{"compound": "monoclinic ordered Sc0.5In0.5N", "space_group": "C2, No. 5", "method": "WC", "remark": "doubtful: it includes the strain energy of another functional's geometry", "energy relative to the ordered C2/m structure [meV/atom]": 1.396}
{"compound": "monoclinic ordered Sn0.5Ge0.5", "space_group": "Pm, No. 6", "method": "PET-MAD-S 1.6 (machine-learned potential)", "average volume per atom [Å³ per atom]": 29.0}
{"compound": "tetragonal TiWO5", "space_group": "I4mm, No. 107", "system": "under 1.5 GPa", "method": "DFT-LDA", "remark": "doubtful", "mean nearest-neighbour distance [Å]": 1.835}
{"compound": "monoclinic ordered In0.4Ga0.6As", "space_group": "C2, No. 5", "method": "HSE", "theoretical min. direct gap [eV]": 0.585, "experimental value": "In0.4Ga0.6As (alloy, F-43m): band gap 0.9 eV (polycrystal, direct, n-type, extrapolated to 0 K, optical absorption)"}
{"compound": "orthorhombic CsCu2Br3", "space_group": "Cmcm, No. 63", "method": "GGA-PBEsol", "average volume per atom [Å³ per atom]": 27.9, "experimental value": "volume 29.52 Å³/atom (diffraction)"}
{"compound": "cubic Hf4Ni7Ge6", "space_group": "Im-3m, No. 229", "system": "+1.5% (001) biaxial strain", "method": "SevenNet-0 (machine-learned potential)", "average volume per atom [Å³ per atom]": 14.6}
{"compound": "tetragonal RuNiCuAl", "space_group": "P4mm, No. 99", "system": "under uniaxial strain of -2% in the [001] direction", "method": "GGA-PBEsol", "unit-cell edge length a [Å]": 2.939, "unit-cell parameter c [Å]": 5.553, "density [g cm⁻³]": 8.666, "mean nearest-neighbour distance [Å]": 2.472, "shortest Ru–neighbor distance in the first coordination shell [Å]": 2.537, "largest Ru–ligand distance in the first coordination shell [Å]": 2.939}
{"compound": "cubic diamond (C)", "system": "+3% (001) biaxial strain", "method": "GGA-PBE", "theoretical bandgap energy [eV]": 3.17, "experimental value": "unstrained C (diamond, Fd-3m): band gap 5.5 eV"}
{"compound": "tetragonal ordered AlP0.5Sb0.5", "space_group": "P-4m2, No. 115", "method": "GGA-PBE", "density [g cm⁻³]": 3.406, "mean nearest-neighbour distance [Å]": 2.494, "unit-cell edge length a [Å]": 4.140, "unit-cell parameter c [Å]": 5.877, "average distance from the Al site to its 4 nearest neighbors [Å]": 2.542}
{"compound": "monoclinic ordered LiGa0.5Al0.5O2", "space_group": "C2/m, No. 12", "system": "+1% (001) biaxial strain", "method": "GGA-PBE", "remark": "doubtful", "directionally averaged hole effective mass (harmonic mean) [m_0]": 1.221}
{"compound": "rhombohedral Nb4AlN5", "space_group": "R-3m, No. 166", "method": "MACE-MPA-0 (machine-learned potential)", "remark": "without LO-TO splitting", "highest phonon wavenumber at q = 0 (without LO–TO splitting) [1/cm]": 680}
{"compound": "RuSi2", "space_group": "Fm-3m", "method": "GGA-PBEsol", "DOS within ~0.2 eV of E_F [states/eV per atom]": 0.739, "average electron speed at the Fermi level [10⁵ m/s]": 5.618}
{"compound": "hexagonal TmCr5In", "space_group": "P63/mmc, No. 194", "method": "GGA-PBE", "average volume per atom [Å³ per atom]": 15.6}
{"compound": "trigonal In6PAs5", "space_group": "P3m1, No. 156", "method": "GFN1-xTB (tight binding)", "average volume per atom [Å³ per atom]": 27.9}
{"compound": "trigonal Nb4Pb4C5Ge3", "space_group": "P3m1, No. 156", "method": "DFT-LDA", "DOS within ~0.4 eV of E_F [states/eV per atom]": 0.576}
{"compound": "Ag", "space_group": "Fm-3m", "system": "at 7.5 GPa", "method": "r²SCAN", "average volume per atom [Å³ per atom]": 16.3, "experimental value": "Ag (Fm-3m) at ambient pressure: volume 16.87 Å³/atom (diffraction)"}
{"compound": "Sr3SnTiO7", "space_group": "I4mm", "method": "MACE-MPA-0 (machine-learned potential)", "formation energy from the elements [eV per atom]": -2.84}
{"compound": "Pt4HfSi3", "space_group": "Pm", "method": "GGA-PBE", "remark": "doubtful: it includes the strain energy of another functional's geometry", "formation energy from the elements [eV per atom]": -0.70}
{"compound": "tetragonal Ba2ZrPbO6", "space_group": "P4/mmm, No. 123", "method": "GGA-PBE", "average electron effective mass [m_0]": 0.20}
{"compound": "monoclinic CoMnV2O7", "space_group": "C2, No. 5", "system": "under uniaxial strain of -1.5% in the [010] direction", "method": "GGA-PBEsol", "magnetic moment [μB per atom]": 0.69}
{"compound": "monoclinic ordered Ga0.2Al0.8As", "space_group": "Cm, No. 8", "system": "under uniaxial strain of -2% in the [001] direction", "method": "r²SCAN", "directionally averaged hole effective mass (harmonic mean) [m_0]": 0.257, "strain energy per atom [meV/atom]": 4.079, "uniaxial stress (tension positive) [GPa]": -2.828}
{"compound": "MgZnO2", "space_group": "P4mm", "system": "+1.5% uniaxial strain along [001]", "method": "HSE06@PBE", "theoretical bandgap energy [eV]": 3.67, "experimental value": "Mg0.5Zn0.5O (alloy): band gap 4.5 eV (film)"}
{"compound": "VNbO4", "space_group": "P21/c", "system": "no spin", "method": "GGA-PBEsol", "DOS within ~0.4 eV of E_F [states/eV per atom]": 0.745}
{"compound": "orthorhombic Ca2ZnO3", "space_group": "Immm, No. 71", "method": "MACE-MPA-0 (machine-learned potential)", "formation energy from the elements [eV per atom]": -2.50}
{"compound": "hexagonal HfFe6Ge6", "space_group": "P6/mmm, No. 191", "system": "in the ferromagnetic phase", "method": "r²SCAN+rVV10", "remark": "doubtful: it includes the strain energy of another functional's geometry", "formation energy from the elements [eV per atom]": -0.17}
{"compound": "orthorhombic GaNbZr2H6", "space_group": "Amm2, No. 38", "system": "under 1.5 GPa", "method": "DFT-LDA", "DOS within ~0.2 eV of E_F [states/eV per atom]": 0.372}
{"compound": "monoclinic GeSi2N4", "space_group": "P21/m, No. 11", "system": "+2% (001) biaxial strain", "method": "SevenNet-0 (machine-learned potential)", "average volume per atom [Å³ per atom]": 11.5}
{"compound": "tetragonal Co2HfSi2", "space_group": "I4/mmm, No. 139", "method": "PET-OMAD-S (machine-learned potential)", "average volume per atom [Å³ per atom]": 13.0}
{"compound": "CuBiS2", "space_group": "Pnma", "method": "GGA-PBEsol", "average volume per atom [Å³ per atom]": 21.2, "experimental value": "volume 21.85 Å³/atom (diffraction)"}
{"compound": "tetragonal Co2HfGa2", "space_group": "I4/mmm, No. 139", "system": "under uniaxial strain of +1% in the [001] direction", "method": "GGA-PBEsol", "DOS within ~0.2 eV of E_F [states/eV per atom]": 0.567, "strain energy per atom [meV/atom]": 0.628, "uniaxial stress (tension positive) [GPa]": 1.355}
{"compound": "PbMnCl2I2", "system": "2D sheet, in-plane ε_xx = ε_yy = +4.8%", "method": "HSE03", "electron affinity χ [eV]": 3.38}
{"compound": "rhombohedral ordered Sn3P0.5As1.5", "space_group": "R-3m, No. 166", "system": "under 0.5 GPa", "method": "GGA-PBEsol", "unit-cell edge length a [Å]": 9.301, "unit-cell parameter c [Å]": 11.63, "density [g cm⁻³]": 5.533, "mean nearest-neighbour distance [Å]": 2.820, "shortest P–neighbor distance in the first coordination shell [Å]": 2.794, "largest P–ligand distance in the first coordination shell [Å]": 2.794}